Computed values

compound; space group; method; result; experimental value
Ba2AgO3; Immm, #71; r²SCAN; volume per atom 18 Å³ per atom; -
LaTiSbS6; P21/c; r2SCAN+rVV10; calculated bandgap energy 1.0 eV; -
BaIr2O5; Imma, #74; r²SCAN; enthalpy of formation -1.5 eV per atom; -
rutile-type ruthenium dioxide(110) surface; -; r²SCAN; electron work function 5.7 eV; RuO2 (P42/mnm): work function 4.9 eV
Cd5Mn2Fe8Ga6S28; P1, #1; HSE06; calculated Eg^dir 2.27 eV; -
Rb2HgP(20-21) surface; P63/mmc, #194; r2SCAN+rVV10; surface energy 0.4 J m-2; -
NiW2O7; P-1, #2; r2SCAN+U+rVV10; "mass density 7.97 g/cc; energy above the convex hull of competing phases 16 meV atom⁻¹"; -
VPd6Ga; P4/mmm; r²SCAN; "shear modulus 63 GPa; E-modulus 169 GPa"; -
ScTiSbO6; Pnc2, #30; r2SCAN+rVV10; enthalpy of formation -2.9 eV per atom; -
PaSc3Ir3PtSb3Te(21-31) surface; R3m, #160; r²SCAN; surface energy 1.3 J m-2; -
C13Sb2H2Br6; P-1, #2; r2SCAN+rVV10; "mass density 3.65 g/cc; energy above the convex hull of competing phases 42 meV atom⁻¹; E_coh per atom 5.41 eV per atom"; -
Na9Fe4Mo5O24(PO4); R3m, #160; r2SCAN+U; net magnetization 0.0 Bohr magnetons per atom; -
Be4Ni3Al5O16; C2/m, #12; HSE06; calculated bandgap energy 1.8 eV; -
CeVO4 (cerium vanadate); C2/m, #12; HSE06; calculated bandgap energy 1.8 eV; CeVO4 (I41/amd): band gap 1.8 eV (powder, diffuse reflectance)
GeSiSe4; P-42m, #111; r2SCAN+rVV10; "mass density 4.53 g/cc; energy above the convex hull of competing phases 49 meV atom⁻¹; E_coh per atom 3.63 eV per atom"; -
MnScAlO4; R3m, #160; r2SCAN+U; "mass density 4.06 g/cc; energy above the convex hull of competing phases 45 meV atom⁻¹"; -